Calculated properties

At the r2SCAN+D3(BJ) level, HfPt3S8 [P-3m1] shows a lowest optical phonon frequency at Γ (imaginary shown as negative) of 21.60 cm⁻¹.
At the DFT-PBEsol level, CoPtFe [Imm2] shows an electronic DOS in a window of about ±0.2 eV centered on the Fermi energy of 1.118 states/eV per atom, a Fermi-surface average of vF of 2.749 10⁵ m/s, a spin polarization near EF of -61.06 %, a shear modulus (VRH average) of 84.71 GPa, a VRH-averaged elastic modulus E of 226.3 GPa and a largest atomic spin magnetic moment of 2.746 Bohr magnetons.
According to PET-OMat-S (machine-learned potential), Mg2Ni3In [R-3m] has an elastic stiffness coefficient c44 of 45.57 GPa, a Poisson's ratio (Voigt–Reuss–Hill average) of 0.307, a longitudinal wave speed cL in a polycrystal of 5.111 km/s, a transverse acoustic velocity vT in polycrystalline form of 2.698 km/s and a θD^el of 361.0 K.
At the PBEsol+DMFT level, S2Te2TiW [#187] (-2% uniaxial strain along [11-20]) shows a largest long-lived d-shell local moment in the paramagnetic state of 0.149 Bohr magnetons, a maximum short-time (τ = 0) d-shell moment of 1.453 Bohr magnetons and an effective mass enhancement of 1.095.
According to DFT (LDA), CaMg2Ag3 [P4/mmm] (remark: doubtful: it includes the strain energy of another functional's geometry) has an E_f of -0.2 eV per atom.
According to r2SCAN+D3(BJ)-ATM, BaCaOsO6 [P3] has an orientationally averaged electronic relative permittivity εr,∞ of 6.119 and a directionally averaged long-wavelength refractive index of 2.474.
At the PBE0-1/3 level, As2Co4P2S3Se [#1] shows a transverse acoustic velocity vT in polycrystalline form of 4.641 km/s and a θD^el of 630.0 K.
At the GFN1-xTB (tight binding) level, Be3ZnSeTe3 [Pm] (-2% biaxial strain in the (100) plane) shows a strain energy of 10.12 meV atom⁻¹ and a half-trace of the in-plane stress tensor (compression negative) of -3.756 GPa.
At the mBEEF level, Cd3HgMg2S6 [#156] shows a me* of 0.21 mₑ.
At the DFT-r2SCAN level, Cs2ClBr [P4/mmm] shows a lowest optical phonon frequency at Γ (imaginary shown as negative) of 27.04 cm⁻¹.
At the r2SCAN+D3(BJ) level, AlCsTe2 [#15] shows a me* of 0.71 mₑ.
According to TASK, ZrSn2S2Se4 [P3m1] has a me* of 0.52 mₑ.
At the SevenNet-l3i5 (machine-learned potential) level, Al3GaGd [#107] shows an elastic stiffness coefficient c11 of 84.90 GPa, an elastic stiffness coefficient c12 of 59.38 GPa, an elastic stiffness coefficient c13 of 56.75 GPa, an elastic stiffness coefficient c33 of 108.3 GPa and an elastic stiffness coefficient c44 of -34.46 GPa.
According to MACE-MPA-0 (machine-learned potential), TaSi4C5 [P3m1] has a lowest optical phonon frequency at Γ (imaginary shown as negative) of 78.57 cm⁻¹.
At the MN15 level, tantalum(V) oxide [#59] (+1.5% uniaxial strain along [010]) shows a theoretical minimum direct band gap of 6.085 eV. In experiments on unstrained Ta2O5 (Amm2), the band gap is 4.0 eV (powder, diffuse reflectance).
According to DFT (LDA), AgCaCuSi2 [#119] (at 6 GPa) has an electronic DOS in a window of about ±0.2 eV centered on the Fermi energy of 0.256 states/eV per atom.